Simulation summary

[MACE-MPA-0+D3(BJ) (machine-learned potential)] SnCdSiO5 (space group C2/c), -2.4% uniaxial strain parallel to [001]: cell volume per atom = 12.1 Å^3/atom
[DFT-PBEsol] hexagonal TaSi2, under 10 GPa: cell volume per atom = 13.7 Å^3/atom; vs experimental value: TaSi2 (P6422) at ambient pressure: volume = 14.47 Å³/atom (diffraction)
[PET-OMat-S (machine-learned potential)] HfCuAl2 (space group P4/mmm): cell volume per atom = 16.1 Å^3/atom
[r2SCAN+D3(BJ)] HgCd5S4Se2 (space group C2): cell volume per atom = 22.5 Å^3/atom